## Bi3Nd3Eu2 (P63/mcm, No. 193)
PBE+U results
a-axis length: 9.582 Å
cell parameter along the c axis: 6.776 Å

## zincblende MgO
DFT (PBEsol) results
mean atomic volume: 12.0 Å³/atom
lab value: MgO (Fm-3m): volume = 9.34 Å³/atom (296 K, diffraction)

## InGa4P2Bi3 (R3m, No. 160)
PET-MAD-S 1.6 (machine-learned potential) results
modulus of rigidity (Hill average): 28.11 GPa
E_Hill: 70.90 GPa
single-crystal elastic constant C11: 88.97 GPa
single-crystal elastic constant C12: 30.94 GPa
single-crystal elastic constant C13: 26.09 GPa
single-crystal elastic constant C33: 101.6 GPa

## KO (P-62m, No. 189)
HSE06@PBE results
computed band gap: 4.22 eV

## Mo2TiWTe8 (Cm, No. 8), biaxially strained by +1% in the (100) plane
rev-vdW-DF2 results
mean atomic volume: 25.8 Å³/atom

## WZrHf2C4 (C2/m, No. 12), biaxially strained by -1% in the (100) plane
DFT (PBE) results
mean atomic volume: 11.8 Å³/atom

## VTiTa2C4 (P2/m, No. 10), (001)-plane biaxial strain: +3%, cell clamped out of plane
MACE-MPA-0 (machine-learned potential) results
energy difference ΔE with respect to the unstrained lattice: 40.67 meV per atom
average in-plane stress (tensile positive): 19.42 GPa

## Cd2PCl (P3m1, No. 156), constrained to the Cd2AsCl lattice
PET-OMat-S (machine-learned potential) results
remark: without LO-TO splitting
highest Γ-point phonon frequency: 288 cm⁻¹

## IrMnTi2 (P4/mmm, No. 123)
DFT (PBE) results
remark: doubtful
DOS near E_F (about ±0.2 eV): 0.210 states/eV per atom

## AlIn5SbPAs4 (Pm, No. 6)
SCAN results
remark: doubtful: it includes the strain energy of another functional's geometry
enthalpy of formation: -0.31 eV/atom

## HgCd2F6 (C2/c, No. 15)
GLLB-SC results
CBM effective mass: 0.49 m₀

## WNbCN (Pmm2, No. 25), biaxially strained by -1.5% in the (010) plane
DFT (r2SCAN) results
mean atomic volume: 10.5 Å³/atom